formula & symmetry & case & lab value & method & remark & volume [Å³/atom] \\
\hline
orthorhombic CSi$_5$ & C222 & +4.5% biaxial strain parallel to (010) & - & MS0 & - & 17.3 \\
CaLaBiZrO6 & R3 & - & - & DFT (PBEsol) & - & 14.8 \\
In2Ga3N5 & R3m & - & - & DFT (r2SCAN) & - & 13.1 \\
Ti3AuIn2 & P4/mmm & -1.5% biaxial strain in the (001) plane & - & PET-OMat-S (machine-learned potential) & - & 18.2 \\
La2Cu2O5 & Pbam & - & volume = 12.52 Å³/atom (296 K, diffraction) & hybrid DFT (HSE06) & - & 12.4 \\
NbPt2Al3 & P4/mmm & - & - & AM05 & - & 15.0 \\
monoclinic HfMgO$_7$Si$_2$ & C2 & - & - & DFT (PBEsol) & - & 11.4 \\
tetragonal Co$_3$Mn$_4$Ni & I4/mmm & - & - & DFT (PBEsol) & - & 11.3 \\
TiPt2Al5 & I4/mmm & +1.2% uniaxial strain along [100] & - & DFT (PBEsol) & - & 15.1 \\
NbCu2Co & P4/mmm & - & - & hybrid DFT (HSE06) & - & 12.9 \\
Sr3Bi2Se6 & R-3m & -2.4% uniaxial strain along [1-100] & - & r2SCAN+D3(BJ) & - & 29.5 \\
Ba2IrCuZn4 & Amm2 & - & - & DFT (r2SCAN) & - & 22.8 \\
TiWCSi & R3m & -1.2% biaxial strain in the (0001) plane & - & DFT (PBEsol) & - & 12.7 \\
orthorhombic O$_2$Sn$_2$Ti$_5$V & Amm2 & pressure: 6 GPa & - & DFT (PBEsol) & - & 13.8 \\
tetragonal FeRh$_5$ & P4/mmm & pressure: 10 GPa & - & MACE-MPA-0 (machine-learned potential) & not the ground state & 13.4 \\
tetragonal Au$_3$Ni$_5$ & I-4m2 & FM ordering & - & r2SCAN+rVV10 & - & 13.0 \\